Calculated properties

According to r2SCAN+SOC, the neutral rhodium vacancy in RhTiAs (P31m) (27-atom cell) has a density of electronic states g(E) within roughly 0.4 eV on either side of the Fermi level of 0.721 states/eV per atom.
According to HSE06, the (100) surface of HfO<sub>2</sub> (hafnium oxide) (Pmn2<sub>1</sub>) (5.1 Å film) has a surface energy per unit area of 2.01 J/m2.
At the PBEsol level, HgBe<sub>3</sub>Te<sub>4</sub> (P-43m) shows a B<sub>0</sub> of 55 GPa.
According to r2SCAN, SnPd<sub>2</sub>Y (110) (Fm-3m) (9.5 Å film) has a density of electronic states g(E) within roughly 0.2 eV on either side of the Fermi level of 0.595 states/eV per atom.
At the r2SCAN+SOC level, Ta substituting for Zr in Zr2CuAl5 (Pbam) (1 in 8) shows a density of electronic states g(E) within roughly 0.4 eV on either side of the Fermi level of 0.254 states/eV per atom.
According to r2SCAN, PtSrRa<sub>2</sub>O<sub>6</sub> (110) (Fm-3m) (6.1 Å film) has a work function φ of 3.99 eV.
According to GAM, RbCl<sub>2</sub>F (010) (Cm) (11.5 Å film) (remark: doubtful: it includes the strain energy of another functional's geometry) has a surface energy per unit area of 0.14 J/m2.
At the r2SCAN level, Pb<sub>4</sub>Sr<sub>2</sub>Te<sub>3</sub>Se<sub>3</sub> (C2/m) shows an enthalpy of formation of -1.11 eV/atom.
At the HSE06 level, CuCd<sub>2</sub>MgO<sub>4</sub> (Cmmm) shows a largest atomic spin magnetic moment of 0.717 Bohr magnetons.
At the r2SCAN+SOC level, the neutral platinum vacancy (7-fold site) in Pd<sub>2</sub>Pt<sub>7</sub>Ba<sub>3</sub> (C2/m) (36-atom cell) shows a density of electronic states g(E) within roughly 0.4 eV on either side of the Fermi level of 0.523 states/eV per atom.
At the r2SCAN level, a substitutional silicon impurity at the bismuth site in BiAg<sub>4</sub>Sb (F-43m) (1 in 4) shows a mean distance between the dopant and its 16 nearest neighbours of 3.255 Å and a relative change in volume per atom of 0.741 %.
At the HSE06 level, Co<sub>4</sub>WV<sub>3</sub>Ge<sub>4</sub> (Pm) shows a density of electronic states g(E) within roughly 0.4 eV on either side of the Fermi level of 0.341 states/eV per atom and a VCoGe–WCoGe mixing energy (Pnma endmembers as reference) of -8.216 meV per atom.
According to r2SCAN+rVV10, a substitutional titanium impurity at the lutetium site in LuYLa<sub>2</sub>O<sub>6</sub> (P2<sub>1</sub>/c) (1 in 4) has a total magnetic moment per cell of 1 Bohr magnetons and a largest atomic spin magnetic moment of 0.696 Bohr magnetons.
At the HSE06 level, the (101) surface of HgGa2Po4 (I-42m) (16.5 Å film) shows a theoretical smallest direct gap of 0.835 eV.
According to HSE06, Mg<sub>2</sub>NF (I4<sub>1</sub>/amd) has a theoretical max. energy gap near E<sub>F</sub> of 3.619 eV and a theoretical energy gap between occupied and unoccupied states of 3.619 eV.
According to PBEsol+D3, Ga4AlN3P2 (C2) has an average electron effective mass of 0.14 mₑ.
At the r2SCAN+D3(BJ) level, Au2SeCl2 (P-1) (remark: doubtful: the gap is so narrow that the bands may be inverted) shows an average electron effective mass of 0.55 mₑ.
According to r2SCAN, ZnNa<sub>2</sub>PH (010) (P2<sub>1</sub>/m) (9.9 Å film) has an EA of 2.10 eV.
According to PET-OMat-S (machine-learned potential), RhFeS<sub>4</sub> (P2<sub>1</sub>/c) has a cell volume per atom of 14.4 Å³/atom.
At the BEEF-vdW level, the (100) surface of SrZnGa (Imm2) (9.2 Å film) shows a density of electronic states g(E) within roughly 0.2 eV on either side of the Fermi level of 0.560 states/eV per atom.
At the r2SCAN level, the neutral rhodium vacancy (next to 12 Rh) in Rh<sub>7</sub>Mo (Fm-3m) (32-atom cell) shows an average nearest-neighbor outward relaxation at the defect site of -0.009 Å and a maximum host-atom displacement Δr<sub>max</sub> of 0.009 Å.
According to PBEsol+DMFT, Fe5Ga3 (Cmmm) has a maximum PM-phase persistent d-shell moment of 1.736 Bohr magnetons and a largest unscreened (instantaneous) d-shell local moment of 2.296 Bohr magnetons.
At the WC level, a sheet of HfSTe (remark: doubtful) shows a work function φ of 4.90 eV.
According to rSCAN, SnInCuS<sub>4</sub> (Imma) has a theoretical max. energy gap near E<sub>F</sub> of 0.693 eV and a theoretical energy gap between occupied and unoccupied states of 0.693 eV. In experiments on SnInCuS4 (alloy, Fd-3m), the band gap is 1.58 eV (80 K, photoluminescence).